Simulation summary

According to r²SCAN+rVV10, Ba2Mn2Sb2O [P63/mmc, No. 194] has a rate of change of the top mode's frequency with pressure of 5.4 cm-1/GPa, a mode gamma of the highest-energy phonon of 0.44, a lowest mode Grüneisen constant from 50 cm-1 upwards of 0.44 and a K of 49 GPa.

At the r2SCAN level, shandite-type Co3InSnS2 shows a rate of change of the top mode's frequency with pressure of 3.5 cm-1/GPa, a mode gamma of the highest-energy phonon of 0.92, a lowest mode Grüneisen constant from 50 cm-1 upwards of 0.74 and a K of 112 GPa.

According to r2SCAN, δ-Pd2Al3 [P-3m1] has a rate of change of the top mode's frequency with pressure of 4.4 cm-1/GPa, a mode gamma of the highest-energy phonon of 1.81, a lowest mode Grüneisen constant from 50 cm-1 upwards of 1.35 and a K of 141 GPa.

According to r2SCAN, Mg2C [Fm-3m] has a rate of change of the top mode's frequency with pressure of 8.2 cm-1/GPa, a mode gamma of the highest-energy phonon of 1.95, a lowest mode Grüneisen constant from 50 cm-1 upwards of 1.1 and a K of 98 GPa. Experimentally, it has a bulk modulus of 87 GPa (cubic).

At the r²SCAN+rVV10 level, Bi2SbSe3 [P-3m1, No. 164] shows a rate of change of the top mode's frequency with pressure of 0.2 cm-1/GPa, a mode gamma of the highest-energy phonon of 0.04, a lowest mode Grüneisen constant from 50 cm-1 upwards of 0.04 and a K of 30 GPa.

According to r²SCAN+U, beta-CaCr2O4 has a rate of change of the top mode's frequency with pressure of 4.5 cm-1/GPa, a mode gamma of the highest-energy phonon of 1.25, a lowest mode Grüneisen constant from 50 cm-1 upwards of 0.4 and a K of 194 GPa. In experiments on it, the bulk modulus is 183 GPa (295 K, synchrotron X-ray diffraction to 16.2 GPa).

At the r²SCAN+rVV10 level, Ca5Sb3F [I4/mcm, No. 140] shows a rate of change of the top mode's frequency with pressure of 13.2 cm-1/GPa, a mode gamma of the highest-energy phonon of 1.89, a lowest mode Grüneisen constant from 50 cm-1 upwards of 0.5 and a K of 44 GPa.

At the r²SCAN+rVV10 level, SnSb4Se7 [P-3m1] shows a rate of change of the top mode's frequency with pressure of 2.9 cm-1/GPa, a mode gamma of the highest-energy phonon of 0.48, a lowest mode Grüneisen constant from 50 cm-1 upwards of 0.2 and a K of 34 GPa.

According to r2SCAN, Ti5TaC6 [C2/m, No. 12] has a rate of change of the top mode's frequency with pressure of 3.2 cm-1/GPa, a mode gamma of the highest-energy phonon of 1.14, a lowest mode Grüneisen constant from 50 cm-1 upwards of 1.14 and a K of 275 GPa.

At the r2SCAN level, half-Heusler LiZnN shows a rate of change of the top mode's frequency with pressure of 5.6 cm-1/GPa, a mode gamma of the highest-energy phonon of 1.49, a lowest mode Grüneisen constant from 50 cm-1 upwards of 1.49 and a K of 129 GPa.

At the r2SCAN level, SrPdZn [Pnma] shows a rate of change of the top mode's frequency with pressure of 4.5 cm-1/GPa, a mode gamma of the highest-energy phonon of 1.60, a lowest mode Grüneisen constant from 50 cm-1 upwards of 0.2 and a K of 58 GPa.

At the r²SCAN+U level, CrTiF6 [P-1, No. 2] shows a rate of change of the top mode's frequency with pressure of -2.2 cm-1/GPa, a mode gamma of the highest-energy phonon of -0.09, a lowest mode Grüneisen constant from 50 cm-1 upwards of -0.16 and a K of 27 GPa.

According to r2SCAN, Hf3Cu4Si2 [P-62m] has a rate of change of the top mode's frequency with pressure of 3.6 cm-1/GPa, a mode gamma of the highest-energy phonon of 1.51, a lowest mode Grüneisen constant from 50 cm-1 upwards of 1.44 and a K of 160 GPa.

According to r2SCAN, Ba3(PO4)2 [R-3m] has a rate of change of the top mode's frequency with pressure of 4.7 cm-1/GPa, a mode gamma of the highest-energy phonon of 0.36, a lowest mode Grüneisen constant from 50 cm-1 upwards of 0.17 and a K of 80 GPa.

At the r2SCAN level, ZrMnSi [Pnma, No. 62] shows a rate of change of the top mode's frequency with pressure of 4.5 cm-1/GPa, a mode gamma of the highest-energy phonon of 1.49, a lowest mode Grüneisen constant from 50 cm-1 upwards of 0.2 and a K of 127 GPa.

According to r²SCAN+rVV10, MoTe2 [P21/m, No. 11] has a rate of change of the top mode's frequency with pressure of -0.9 cm-1/GPa, a mode gamma of the highest-energy phonon of -0.08, a lowest mode Grüneisen constant from 50 cm-1 upwards of -0.17 and a K of 26 GPa. Measurements on MoTe2 (P21/m) find a bulk modulus of 24 GPa (1T' monoclinic, high-pressure XRD equation of state).

At the r2SCAN level, Ag2HgSiSe2S2 [C2] shows a rate of change of the top mode's frequency with pressure of 12.2 cm-1/GPa, a mode gamma of the highest-energy phonon of 1.17, a lowest mode Grüneisen constant from 50 cm-1 upwards of 0.0 and a K of 48 GPa.

According to r2SCAN, Cu3Au-type ScPt3 has a rate of change of the top mode's frequency with pressure of 2.7 cm-1/GPa, a mode gamma of the highest-energy phonon of 2.60, a lowest mode Grüneisen constant from 50 cm-1 upwards of 2.5 and a K of 219 GPa.

At the r2SCAN level, Mn5SiB2 [I4/mcm] shows a rate of change of the top mode's frequency with pressure of 3.7 cm-1/GPa, a mode gamma of the highest-energy phonon of 0.98 and a K of 164 GPa.

At the r2SCAN level, kilchoanite (Ca3Si2O7) shows a rate of change of the top mode's frequency with pressure of 5.3 cm-1/GPa, a mode gamma of the highest-energy phonon of 0.46, a lowest mode Grüneisen constant from 50 cm-1 upwards of -1.9 and a K of 91 GPa.

At the r2SCAN level, orthorhombic MgGeN2 shows a rate of change of the top mode's frequency with pressure of 5.1 cm-1/GPa, a mode gamma of the highest-energy phonon of 1.05, a lowest mode Grüneisen constant from 50 cm-1 upwards of -0.2 and a K of 162 GPa.

At the r2SCAN level, Zn3BeS4 [R3m, No. 160] shows a rate of change of the top mode's frequency with pressure of 6.8 cm-1/GPa, a mode gamma of the highest-energy phonon of 0.95, a lowest mode Grüneisen constant from 50 cm-1 upwards of -1.0 and a K of 82 GPa.

According to r2SCAN, VRh [Cmmm, No. 65] has a rate of change of the top mode's frequency with pressure of 3.0 cm-1/GPa, a mode gamma of the highest-energy phonon of 2.38, a lowest mode Grüneisen constant from 50 cm-1 upwards of 1.8 and a K of 223 GPa.

According to r2SCAN, La6WO12 [R-3, No. 148] has a rate of change of the top mode's frequency with pressure of 4.8 cm-1/GPa, a mode gamma of the highest-energy phonon of 0.84, a lowest mode Grüneisen constant from 50 cm-1 upwards of 0.62 and a K of 132 GPa.

At the r2SCAN level, Zr3Cu4Si6 [I4/mmm] shows a rate of change of the top mode's frequency with pressure of 5.0 cm-1/GPa, a mode gamma of the highest-energy phonon of 1.39, a lowest mode Grüneisen constant from 50 cm-1 upwards of 1.31 and a K of 141 GPa.

At the r2SCAN level, Ca5Al2Si2N8 [Pbcn, No. 60] shows a rate of change of the top mode's frequency with pressure of 7.5 cm-1/GPa, a mode gamma of the highest-energy phonon of 1.08, a lowest mode Grüneisen constant from 50 cm-1 upwards of 0.0 and a K of 137 GPa.

At the r2SCAN level, Cu2MgSiSe4 [Pmn21] shows a rate of change of the top mode's frequency with pressure of 6.5 cm-1/GPa, a mode gamma of the highest-energy phonon of 1.02, a lowest mode Grüneisen constant from 50 cm-1 upwards of -2.0 and a K of 65 GPa.

At the r²SCAN+U level, TiVO4 [Cm, No. 8] shows a rate of change of the top mode's frequency with pressure of 1.6 cm-1/GPa, a mode gamma of the highest-energy phonon of 0.39, a lowest mode Grüneisen constant from 50 cm-1 upwards of -0.65 and a K of 167 GPa.

At the r2SCAN level, Ca2Pt2Ge [C2/c] shows a rate of change of the top mode's frequency with pressure of 3.3 cm-1/GPa, a mode gamma of the highest-energy phonon of 1.20, a lowest mode Grüneisen constant from 50 cm-1 upwards of 0.7 and a K of 83 GPa.

According to r2SCAN, La9Ru4In5 [I4/mmm] has a rate of change of the top mode's frequency with pressure of 1.7 cm-1/GPa, a mode gamma of the highest-energy phonon of 0.52, a lowest mode Grüneisen constant from 50 cm-1 upwards of 0.2 and a K of 54 GPa.

According to r2SCAN, ordered Ba0.2Sr0.8O [C2/m, No. 12] has a rate of change of the top mode's frequency with pressure of 4.9 cm-1/GPa, a mode gamma of the highest-energy phonon of 1.06, a lowest mode Grüneisen constant from 50 cm-1 upwards of 0.9 and a K of 88 GPa.

According to r2SCAN, BaZnF4 [Cmc21, No. 36] has a rate of change of the top mode's frequency with pressure of 11.0 cm-1/GPa, a mode gamma of the highest-energy phonon of 1.31, a lowest mode Grüneisen constant from 50 cm-1 upwards of 0.07 and a K of 58 GPa.